First-principles data

formula  symmetry  case  measured  theory  V/N [Å³/atom]
scheelite-type KTcO4  I41/a  -  volume = 16.99 Å³/atom (diffraction)  DFT-PBE  18.3
KCuCoS3  Cmcm  -  -  DFT-PBE  19.3
Be1 Sn1 Te4 Tl2  #121  -  -  hybrid DFT (HSE06)  31.6
Zn2Mo3O8  R3m  no spin  Zn2Mo3O8 (P63mc): volume = 11.03 Å³/atom (293 K, diffraction)  DFT (r2SCAN)  11.4
Fe1 La1 O8 Sr5  #107  -  -  r²SCAN+U  15.8
double perovskite La2NiPtO6  -  -  -  r²SCAN+rVV10  12.3
Fe1 Li1 N1  #51  -  -  DFT (r2SCAN)  10.9
Be3 N4 W1  #31  -  -  DFT (r2SCAN)  8.9